Within r2SCAN, Pb2HfTiO6 (#123) (at 3 GPa) is found to have a theoretical energy band gap of 2.0 eV.

Within PBE+D3(BJ), Ga4TeSe3 (#156) (+0.5% biaxial strain in the (0001) plane) is found to have a harmonic average of the effective mass of holes over crystal directions of 0.127 m₀, a strain energy Es of 0.359 meV/atom and a mean in-plane stress σ∥ (positive = tensile) of 0.508 GPa.

half-Heusler ScPdSb (+2.25% biaxial strain in the (110) plane) was studied in PBEsol (remark: doubtful: the gap is so narrow that the bands may be crossed or inverted), where its theoretical energy band gap equals 0.1 eV. Experiment gives unstrained ScPdSb (F-43m) a band gap of 0.23 eV.

BeBrCl (Ima2) was studied in LDA, where its electron band mass equals 0.32 m₀.

Pt2Hg3Sn (#160) was studied in optB88-vdW, where its N(E) within ~0.2 eV of EF equals 0.468 states/eV per atom.

orthorhombic TiNiSi (#62) (at 9 GPa) was studied in PBE, where its lattice constant a equals 6.057 angstrom, its b-axis lattice constant equals 3.608 angstrom, its lattice parameter c equals 6.934 angstrom, its calculated density equals 5.903 g cm⁻³, its avg. NN distance rNN equals 2.366 angstrom and its d_min(Ti–first shell) equals 2.544 angstrom. As measured, TiNiSi (Pnma) has a = 6.139 Å (powder, Guinier X-ray diffraction, on the paper's own axes).

CdZnTe2 (P-4m2) (+1.6% uniaxial strain along [001], other dimensions held) was studied in PBE (remark: doubtful), where its ⟨ε∞⟩ equals 9.922 and its isotropically averaged refractive index n(λ → ∞) equals 3.150.

Within PBE, Al4MgZnO8 (#216) (+2% biaxial strain in the (111) plane, other dimensions held) is found to have an electron band mass of 0.34 m₀.

Within LDA, Ti2V4TaNbSi8 (#38) (-0.8% uniaxial strain along [100]) is found to have a N(E) within ~0.4 eV of EF of 0.629 states/eV per atom.

Within PBE, PbO (#225) (remark: doubtful: the k-points may have missed a band edge, or a crossing of bands) is found to have a theoretical smallest direct gap of 0.361 eV. In the lab, PbO (P4/nmm) shows a smallest direct gap of 2.84 eV (300 K, optical absorption).

Within HSE03, SnSiO4 (#65) is found to have a theoretical smallest direct gap of 3.312 eV.

CsYCdSe3 (#63) (+1% biaxial strain in the (010) plane) was studied in PBE, where its strain energy Es equals 1.180 meV/atom and its mean in-plane stress σ∥ (positive = tensile) equals 0.638 GPa.

In4Se3S (#156) was studied in rev-vdW-DF2 (remark: doubtful: the gap is so narrow that the bands may be inverted), where its harmonic average of the effective mass of holes over crystal directions equals 0.091 m₀.

ZrSnGe2O8 (#65) was studied in PBE, where its harmonic average of the effective mass of holes over crystal directions equals 1.691 m₀.

Ca2Cd2SbAsI2 (Fmm2) was studied in PBE, where its V/N equals 42 Å³ per atom.

Within PBE, cubic CsPbBr3 (Pm-3m) (+1% biaxial strain in the (111) plane) is found to have a lattice constant a of 6.021 angstrom, a calculated density of 4.413 g cm⁻³, an avg. NN distance rNN of 3.253 angstrom, a d_min(Pb–first shell) of 3.010 angstrom, a longest center-to-vertex distance in the Pb coordination polyhedron of 3.010 angstrom and an εzz (z normal to the (111) plane) of -1.279 %. In the lab, unstrained CsPbBr3 (orthorhombic, Pnma) shows a density of 4.86 g/cm³. In the lab, unstrained CsPbBr3 (perovskite, Pm-3m) shows a = 5.874 Å (high-temperature form).